DFT results

Task: estimate the r2SCAN+rVV10 result for black P [Cmce].
Answer: theoretical electronic band gap 0.00 eV
When it is measured, the band gap is 0.35 eV (orthorhombic black phosphorus (A17)).